When Mg3Au (P63/mmc) is calculated with GGA-PBE, the V/N is 21 Å³ per atom. In experiments on it, the volume is 19.72 Å³/atom (diffraction).
When Al2CrMoO6 (R3) is calculated with HSE, the calculated band gap is 3.0 eV.